First-principles data

r²SCAN+rVV10 run on CaBi2O4 in I4/mmm finished: V/N = 16.5 Å³ per atom
r²SCAN+U run on La10Zn6O21 in Pm finished: V/N = 14.8 Å³ per atom
r2SCAN run on ZrScC in R-3m, rhombohedral finished: V/N = 17.4 Å³ per atom
r2SCAN run on Pb5HgIr2K in I4/mcm, tetragonal finished: V/N = 29.0 Å³ per atom
r2SCAN run on SrZn3Al2 in Pnma finished: V/N = 19.6 Å³ per atom
r2SCAN run on Na5Nd4CuB6O18 in Cm, monoclinic finished: V/N = 12.0 Å³ per atom
r2SCAN run on cubic dysprosium oxide finished: V/N = 14.9 Å³ per atom; vs expt.: volume = 15.01 Å³/atom (diffraction)
r2SCAN run on AlCo2Ge2 in P-3m1, trigonal finished: V/N = 13.2 Å³ per atom
r2SCAN run on ZrPbO4 in Cmmm, orthorhombic finished: V/N = 13.5 Å³ per atom
r²SCAN+rVV10 run on realgar (tetraarsenic tetrasulfide) in P21/c, monoclinic finished: V/N = 24.7 Å³ per atom; vs expt.: volume = 25.00 Å³/atom (293 K, diffraction)
HSE06+D3 run on Ti6BiS13Cl in R3, rhombohedral finished: V/N = 21.2 Å³ per atom
r2SCAN run on MgMo6O12 in R-3 finished: V/N = 11.9 Å³ per atom